1. B20 MnSi: DFT (LDA) (remark: doubtful) volume 10.9 Å³/atom [expt.: volume = 11.82 Å³/atom (diffraction)]
2. ZrHf3O8 (#38), ε_biax = +1% in the (001) plane: DFT-r2SCAN volume 11.3 Å³/atom
3. Ru3Ti5 (#123): r2SCAN-L volume 15.1 Å³/atom
4. NbTe4 (P4/mcc), +0.75% uniaxial strain along [001]: TM volume 28.8 Å³/atom [expt.: unstrained NbTe4 (P4/mcc): volume = 27.67 Å³/atom (diffraction)]
5. MgCN2 (R-3m), -1% uniaxial strain along [0001]: TM volume 10.7 Å³/atom
6. HfFeNiSi2 (I-4m2): DFT-HSE06 volume 13.1 Å³/atom
7. CaIr2Sn7 (I4/mmm): DFT-r2SCAN volume 23.4 Å³/atom
8. ZrCaLi2As4 (#99): optB88-vdW volume 19.5 Å³/atom
9. Ti5C2N3 (#71), ε_biax = -1.5% in the (001) plane: DFT-PBEsol volume 9.3 Å³/atom
10. C5H10N2O5 (C2/c), at 1.5 GPa: rVV10 volume 8.1 Å³/atom [expt.: C5H10N2O5 (C2/c) at ambient pressure: volume = 8.90 Å³/atom (150 K, diffraction)]
11. HgAgKS2 (#12), ε_biax = +3% in the (010) plane: DFT-PBEsol volume 27.5 Å³/atom
12. Al4Ga2AuLa (#123): TM volume 19.0 Å³/atom
13. VO2(R): r2SCAN+D3(BJ) volume 9.6 Å³/atom [expt.: volume = 9.77 Å³/atom (diffraction)]
14. Ga2ZnS2TeSe (#1), [001] axis strained uniaxially by -0.8%: DFT-HSE06 volume 24.3 Å³/atom
15. Y4AsP2Se (#10): DFT-HSE06 volume 23.4 Å³/atom
16. OsCl4 (#65): PET-OMat-S+D3(BJ) (machine-learned potential) volume 23.4 Å³/atom
17. Mo2Pt2Se5Te3 (P3m1): rVV10 volume 23.9 Å³/atom
18. Pt3Fe4Mn (#6), ε_biax = -1% in the (001) plane: DFT-PBEsol volume 12.5 Å³/atom
19. NiSrO3 (#221): DFT-HSE06 (remark: doubtful) volume 11.1 Å³/atom
20. Pt5IrMo2 (#38): PET-OMat-S (machine-learned potential) volume 15.4 Å³/atom
21. C19Cr2Fe3O19Sb2 (#2), [010] axis strained uniaxially by -2%: rVV10 (remark: doubtful: the cell isn't fully relaxed) volume 15.5 Å³/atom [expt.: unstrained C19Cr2Fe3O19Sb2 (P-1): volume = 16.67 Å³/atom (293 K, diffraction)]
22. In4Co6AgAu (#156): DFT-PBEsol volume 14.7 Å³/atom
23. VTiSnN4 (#36): DFT-PBEsol volume 10.1 Å³/atom
24. Co5PtAl6 (Cmmm): DFT-PBEsol volume 11.8 Å³/atom